Calculated properties

Co5IrMo2 [Amm2, No. 38], applied [010]–[100] shear of +0.75% / r2SCAN meta-GGA / calculated E_gap: 0.0 eV
HfSiO4 (hafnium orthosilicate) [F-43m, No. 216], uniaxial [110] strain of -1.2% / DD-RSH-CAM / calculated E_gap: 9.5 eV; vs lab value: unstrained HfSiO4 (amorphous): band gap 6.0 eV
Ni8As2P [C2/m] / DFT-LDA / calculated E_gap: 0.0 eV
Hf2N (dihafnium nitride) [I41/amd, No. 141], uniaxial [110] strain of +2.4% / r2SCAN meta-GGA / calculated E_gap: 0.0 eV
W2Ca6N6O [R-3, No. 148] / HSE06 hybrid DFT / calculated E_gap: 2.1 eV
G-phase Al12Mn / HSE06 hybrid DFT / calculated E_gap: 0.0 eV
ordered Ba1.5Sr0.5SnO4 [Amm2, No. 38] / HSE06 hybrid DFT / calculated E_gap: 4.5 eV
MoWNb [C2/m, No. 12] / r2SCAN meta-GGA / calculated E_gap: 0.0 eV
α-tin(II) selenide, applied [100]–[001] shear of +2.25% / DFT-LDA / calculated E_gap: 0.5 eV; vs lab value: unstrained SnSe (orthorhombic layered (GeS type), Pnma): band gap 0.8 eV (single crystal, 300 K, optical reflectance)
SrCuPb [P63/mmc], on the lattice of SrCuGe / rev-vdW-DF2 / calculated E_gap: 0.0 eV
C6F4I2 [P21/c, No. 14], +1% isotropic strain within the (001) plane / r2SCAN+D3(BJ) / calculated E_gap: 3.2 eV
Ta2SrPb3O9 [P-3m1, No. 164] / AM05 / calculated E_gap: 2.5 eV
Hg2MgS3 [Cc, No. 9] / HSE06 hybrid DFT / calculated E_gap: 1.6 eV
WTiSi4 [P4/nmm, No. 129] / DFT (PBEsol) / calculated E_gap: 0.0 eV
GaRh2As [Pmc21, No. 26] / HSE12 / calculated E_gap: 0.0 eV
V3BC3 [Imm2] / DFT (PBEsol) / calculated E_gap: 0.0 eV
AlZnMg2 [P63/mmc, No. 194] / HSE06 hybrid DFT / calculated E_gap: 0.0 eV
VBaSbO6 [P312, No. 149], using the BaTaSbO6 cell parameters / HSE06 hybrid DFT / calculated E_gap: 2.8 eV
AlAg5 [Cmmm, No. 65] / r2SCAN+SOC / calculated E_gap: 0.0 eV
MgCuZn2Se4 [I-42m] / TASK / calculated E_gap: 0.0 eV
Mn2GeI6 [P-31m] / HSE06 hybrid DFT / calculated E_gap: 3.2 eV
beta-boric oxide [Cmc21, No. 36] / HSE06 hybrid DFT / calculated E_gap: 10.6 eV; vs lab value: B2O3 (phase not stated): band gap 9.0 eV
ordered Hf0.5Zr0.5 [P-6m2, No. 187], +3% isotropic strain within the (0001) plane / rSCAN / calculated E_gap: 0.0 eV
C4H4N8O2 [P21/c, No. 14] / r2SCAN+D4 / calculated E_gap: 2.4 eV
YMgNO [Pca21, No. 29] / HSE06 hybrid DFT / calculated E_gap: 1.8 eV
Co4RuNb [F-43m, No. 216] / DFT (PBEsol) / calculated E_gap: 0.0 eV
Ga2Ca6O [Fm-3m, No. 225] / vdW-DF3-opt1 / calculated E_gap: 0.0 eV
TcUC2 [Pnma, No. 62], applied [001]–[100] shear of +1.5% / HSE06 hybrid DFT / calculated E_gap: 0.0 eV
Al2In5Sb7 [I-4m2, No. 119], using the Ga5Al2Sb7 cell parameters / HSE06 hybrid DFT / calculated E_gap: 1.1 eV
Sn2AlCo2 [P-3m1, No. 164], -1% isotropic strain within the (10-10) plane / BLYP / calculated E_gap: 0.0 eV
IrCs4S4 [C2/m, No. 12] / revPBE0 (remark: not the ground state) / calculated E_gap: 1.7 eV
FeCo3Sc2 [P63/mmc, No. 194] / HSE06 hybrid DFT / calculated E_gap: 0.0 eV